PBEsol predicts that hexagonal PbBaP (No. 187) has an elastic constant C13 of 21.40 GPa, an elastic constant C33 of 44.97 GPa, an elastic constant C44 of 21.21 GPa and a Poisson's ratio (Hill average) of 0.393. LDA gives HfTe2 (P-3m1) an elastic constant C13 of 18.11 GPa, an elastic constant C33 of 63.27 GPa and an elastic constant C44 of 24.11 GPa. PBE+D4 predicts that rhombohedral ordered Mg0.5Zn0.5Se (No. 160) has an elastic constant C13 of 34.73 GPa, an elastic constant C33 of 92.55 GPa and an elastic constant C44 of 15.07 GPa. PBEsol predicts that GaAl4Sb5 (R3m) has an elastic constant C13 of 28.39 GPa, an elastic constant C33 of 103.5 GPa, an elastic constant C44 of 26.07 GPa, a Poisson's ratio (Hill average) of 0.267, a Vickers hardness (empirical estimate) of 4.447 GPa and a longitudinal speed of sound in a polycrystal of 4.541 km/s. PBEsol gives trigonal ZnBeSeTe (No. 156) an elastic constant C13 of 32.37 GPa, an elastic constant C33 of 134.8 GPa, an elastic constant C44 of 26.97 GPa, a Poisson's ratio (Hill average) of 0.279, a longitudinal speed of sound in a polycrystal of 4.405 km/s and a transverse speed of sound in a polycrystal of 2.440 km/s. PBE predicts that tetragonal Al3Co (No. 123) has an elastic constant C13 of 64.55 GPa, an elastic constant C33 of 149.4 GPa, an elastic constant C44 of 7.48 GPa and a Poisson's ratio (Hill average) of 0.377. PBE predicts that trigonal InSc2N3 (No. 164) has an elastic constant C13 of 89.24 GPa, an elastic constant C33 of 366.9 GPa, an elastic constant C44 of 91.27 GPa, a Poisson's ratio (Hill average) of 0.245, a longitudinal speed of sound in a polycrystal of 7.712 km/s and a transverse speed of sound in a polycrystal of 4.479 km/s. LDA gives Ga2CS (P3m1) an elastic constant C13 of 33.91 GPa, an elastic constant C33 of 179.8 GPa, an elastic constant C44 of 38.20 GPa, a Poisson's ratio (Hill average) of 0.248, a longitudinal speed of sound in a polycrystal of 6.063 km/s and a transverse speed of sound in a polycrystal of 3.511 km/s. PBE predicts that trigonal TiSiC2 (No. 156) has an elastic constant C13 of 122.9 GPa, an elastic constant C33 of 217.9 GPa and an elastic constant C44 of 66.76 GPa. LDA predicts that KTlCl2 (P-3m1) has an elastic constant C13 of 22.53 GPa, an elastic constant C33 of 45.32 GPa and an elastic constant C44 of 17.36 GPa. PBEsol predicts that tetragonal ScH2F (No. 123) has an elastic constant C13 of 8.58 GPa, an elastic constant C33 of 283.8 GPa, an elastic constant C44 of 13.27 GPa, a Poisson's ratio (Hill average) of 0.300, a longitudinal speed of sound in a polycrystal of 7.150 km/s and a transverse speed of sound in a polycrystal of 3.819 km/s. PBE+D3(BJ) predicts that Al2SeS (P-6m2) has an elastic constant C13 of 10.25 GPa, an elastic constant C33 of 36.25 GPa and an elastic constant C44 of 9.17 GPa. PBE gives trigonal Al3AsSb2 (No. 156) an elastic constant C13 of 27.87 GPa, an elastic constant C33 of 110.7 GPa and an elastic constant C44 of 28.71 GPa. r2SCAN predicts that trigonal WHfC (No. 156) has an elastic constant C13 of 140.1 GPa, an elastic constant C33 of 500.8 GPa, an elastic constant C44 of 125.0 GPa, a Poisson's ratio (Hill average) of 0.282, a longitudinal speed of sound in a polycrystal of 5.357 km/s and a transverse speed of sound in a polycrystal of 2.950 km/s. PBE+D3(BJ) gives hexagonal ordered In0.5Ga0.5S (No. 187) an elastic constant C13 of 12.95 GPa, an elastic constant C33 of 37.44 GPa and an elastic constant C44 of 10.66 GPa. rVV10 predicts that rhombohedral Sc2SnTe4 (No. 166) has an elastic constant C13 of 19.22 GPa, an elastic constant C33 of 49.35 GPa, an elastic constant C44 of 14.03 GPa and a Poisson's ratio (Hill average) of 0.276. PBE gives hcp Pd (P63/mmc) an elastic constant C13 of 121.9 GPa, an elastic constant C33 of 254.1 GPa, an elastic constant C44 of 27.84 GPa, a Poisson's ratio (Hill average) of 0.397, a longitudinal speed of sound in a polycrystal of 4.397 km/s and a transverse speed of sound in a polycrystal of 1.821 km/s. In the lab, Pd (Fm-3m) shows a longitudinal speed of sound of 4372 m/s (polycrystal, 293 K). In the lab, Pd (fcc, Fm-3m) shows a Poisson's ratio of 0.39 (298 K, annealed) and a transverse speed of sound of 1900 m/s. PBEsol predicts that trigonal Zn2MgS2Se (No. 156) has an elastic constant C13 of 41.54 GPa, an elastic constant C33 of 118.0 GPa, an elastic constant C44 of 18.93 GPa, a Poisson's ratio (Hill average) of 0.335, a longitudinal speed of sound in a polycrystal of 5.062 km/s and a transverse speed of sound in a polycrystal of 2.519 km/s. PBE predicts that ScY2AlN4 (P-42m) has an elastic constant C13 of 118.5 GPa, an elastic constant C33 of 142.0 GPa, an elastic constant C44 of 53.20 GPa, a Poisson's ratio (Hill average) of 0.368, a longitudinal speed of sound in a polycrystal of 6.597 km/s and a transverse speed of sound in a polycrystal of 3.015 km/s. LDA predicts that YSi2TaO8 (I-4m2) has an elastic constant C13 of 145.6 GPa, an elastic constant C33 of 508.2 GPa, an elastic constant C44 of 98.31 GPa, a Poisson's ratio (Hill average) of 0.306, a longitudinal speed of sound in a polycrystal of 7.959 km/s and a transverse speed of sound in a polycrystal of 4.207 km/s. GFN1-xTB (tight binding) predicts that WMoS2Se2 (P-6m2) has an elastic constant C13 of 11.99 GPa, an elastic constant C33 of 78.56 GPa, an elastic constant C44 of 9.44 GPa and a Poisson's ratio (Hill average) of 0.266. PBE gives rhombohedral AuPt (No. 166) an elastic constant C13 of 145.6 GPa, an elastic constant C33 of 256.6 GPa, an elastic constant C44 of 27.58 GPa, a Poisson's ratio (Hill average) of 0.390, a longitudinal speed of sound in a polycrystal of 3.589 km/s and a transverse speed of sound in a polycrystal of 1.525 km/s. r2SCAN+D3(BJ) predicts that hexagonal phosphorus tribromide (No. 173) has an elastic constant C13 of 6.00 GPa, an elastic constant C33 of 9.47 GPa, an elastic constant C44 of 4.45 GPa and a Poisson's ratio (Hill average) of 0.278. PBEsol gives trigonal YAlO3 (No. 156) an elastic constant C13 of 64.74 GPa, an elastic constant C33 of 77.64 GPa, an elastic constant C44 of 56.11 GPa, a Poisson's ratio (Hill average) of 0.348, a longitudinal speed of sound in a polycrystal of 5.654 km/s and a transverse speed of sound in a polycrystal of 2.729 km/s. Experiment gives YAlO3 (perovskite structure, Pnma) a longitudinal speed of sound of 8.12 km/s (polycrystal) and a transverse speed of sound of 4.57 km/s (polycrystal). LDA gives tetragonal CaBaF2Cl2 (No. 99) an elastic constant C13 of 51.06 GPa, an elastic constant C33 of 90.96 GPa, an elastic constant C44 of 26.18 GPa, a Poisson's ratio (Hill average) of 0.315, a longitudinal speed of sound in a polycrystal of 4.817 km/s and a transverse speed of sound in a polycrystal of 2.503 km/s. PBEsol predicts that hexagonal tungsten mononitride (No. 187) has an elastic constant C13 of 283.7 GPa, an elastic constant C33 of 752.6 GPa, an elastic constant C44 of 127.6 GPa, a Poisson's ratio (Hill average) of 0.305, a longitudinal speed of sound in a polycrystal of 6.317 km/s and a transverse speed of sound in a polycrystal of 3.343 km/s. r2SCAN predicts that SnSi4Ge5 (I-4m2) has an elastic constant C13 of 48.81 GPa, an elastic constant C33 of 134.8 GPa, an elastic constant C44 of 66.71 GPa, a Poisson's ratio (Hill average) of 0.207, a Vickers hardness (empirical estimate) of 8.490 GPa and a longitudinal speed of sound in a polycrystal of 5.909 km/s. PBE gives trigonal HgMg5Se2Te4 (No. 156) an elastic constant C13 of 25.00 GPa, an elastic constant C33 of 58.48 GPa, an elastic constant C44 of 11.61 GPa, a Poisson's ratio (Hill average) of 0.341, a longitudinal speed of sound in a polycrystal of 3.564 km/s and a transverse speed of sound in a polycrystal of 1.751 km/s. LDA gives trigonal TiAsCl (No. 156) an elastic constant C13 of 11.34 GPa, an elastic constant C33 of 50.02 GPa and an elastic constant C44 of 14.42 GPa. PBE+D3(BJ) gives WSe2 (P63/mmc) (on the lattice of WS2) an elastic constant C13 of 57.26 GPa, an elastic constant C33 of 206.9 GPa, an elastic constant C44 of 65.06 GPa and a Poisson's ratio (Hill average) of 0.220. Measurements on WSe2 (2H, P63/mmc) find a C33 of 52.1 GPa (few layers, 300 K, Raman spectroscopy with linear chain analysis) and a C44 of 18.6 GPa (few layers, 300 K, Raman spectroscopy with linear chain analysis). LDA gives Cd2SSe (R-3m) an elastic constant C13 of 60.28 GPa, an elastic constant C33 of 121.8 GPa, an elastic constant C44 of 42.11 GPa, a Poisson's ratio (Hill average) of 0.305, a longitudinal speed of sound in a polycrystal of 4.373 km/s and a transverse speed of sound in a polycrystal of 2.315 km/s. PBEsol gives In2AlP3 (P3m1) an elastic constant C13 of 40.75 GPa, an elastic constant C33 of 138.0 GPa, an elastic constant C44 of 31.23 GPa, a Poisson's ratio (Hill average) of 0.288, a Vickers hardness (empirical estimate) of 5.399 GPa and a longitudinal speed of sound in a polycrystal of 5.420 km/s.